{"formula": "SnNiCu2", "sg": "P4/mmm", "case": "-1.5% [110] uniaxial strain", "xc": "DFT-r2SCAN", "softest optical mode frequency at q = 0 (negative if unstable) [cm⁻¹]": 120.8}
{"formula": "Ga2Te5", "sg": "Cmc2_1", "case": "+0.8% [100] uniaxial strain", "xc": "r2SCAN+D3(BJ)", "theoretical minimum direct band gap [eV]": 0.957, "experimental value": "Ga2Te5 (I4/m): smallest direct gap 1.36 eV (film, optical absorption corrected for scattering)"}
{"formula": "Cr2Nb2TaN5", "sg": "Imm2", "xc": "DFT-HSE06", "total magnetic moment per atom [μB/atom]": 0.48}
{"formula": "Ni3In", "sg": "P63/mmc", "case": "-1.6% uniaxial strain along [0001]", "xc": "HSEsol", "DOS near EF (about ±0.2 eV) [states/eV per atom]": 0.376, "spin polarization around the Fermi energy [%]": -29.13, "highest spin moment of any atom [Bohr magnetons]": 0.626}
{"formula": "Ca2ScBiO6", "sg": "Fm-3m", "xc": "G0W0+BSE", "ground-state direct-exciton binding energy [eV]": 0.619, "RI at 589 nm (incl. excitons)": 2.059}
{"formula": "In3CuPt2La3", "sg": "P-62m", "xc": "DFT-HSE06", "theoretical E_gap [eV]": 0.00}
{"formula": "In2SrS4", "sg": "I422", "xc": "DFT-PBEsol", "direction-averaged hole mass mh (harmonic mean) [m0]": 0.850, "Voigt–Reuss–Hill shear modulus [GPa]": 19.82, "modulus of elasticity (Hill average) [GPa]": 50.07, "stiffness matrix element C11 [GPa]": 56.09, "stiffness matrix element C12 [GPa]": 19.96}
{"formula": "SrMg", "sg": "Pm-3m", "xc": "DFT (LDA)", "stiffness matrix element C44 [GPa]": 22.65, "longitudinal sound velocity vl (polycrystalline) [km s⁻¹]": 3.897, "aggregate shear-wave velocity VS [km s⁻¹]": 2.261, "Debye temperature from elastic constants [K]": 231.7}
{"formula": "NaAgBaSe2", "sg": "Cmme", "xc": "DFT-PBEsol", "remark": "doubtful", "mean electronic dielectric constant ε∞": 7.762, "orientationally averaged refractive index in the long-wavelength limit": 2.786}
{"formula": "HfNb3Co8Cu4", "sg": "Pm-3m", "xc": "DFT-PBEsol", "volume per atom [Å3/atom]": 12.1}
{"formula": "ErZrCo2", "sg": "Fm-3m", "case": "+3% biaxial strain in the (110) plane", "xc": "DFT-PBEsol", "remark": "doubtful", "DOS near EF (about ±0.2 eV) [states/eV per atom]": 1.933, "⟨vF⟩ [10⁵ m/s]": 1.308, "spin polarization around the Fermi energy [%]": -65.36, "strain energy [meV per atom]": 15.21}
{"formula": "HfZr3Co4Pt4In4", "sg": "P-43m", "xc": "DFT-HSE06", "theoretical E_gap [eV]": 0.00}
{"formula": "Ta2SrCa3O9", "sg": "P-3m1", "xc": "DFT-HSE06", "theoretical minimum direct band gap [eV]": 4.627}
{"formula": "Mg7BeS6Se2", "sg": "P3m1", "xc": "DFT-HSE06", "theoretical E_gap [eV]": 3.72}
{"formula": "PtSnSSe3", "sg": "Cm", "xc": "PET-OMAD-S+D3(BJ) (machine-learned potential)", "remark": "doubtful: it relaxed to a cell whose proportions differ from the given one's by over 8%", "E_f [eV per atom]": -0.43}
{"formula": "NiBiO3", "sg": "Pm-3m", "xc": "LDA+SOC", "DOS near EF (about ±0.2 eV) [states/eV per atom]": 0.463}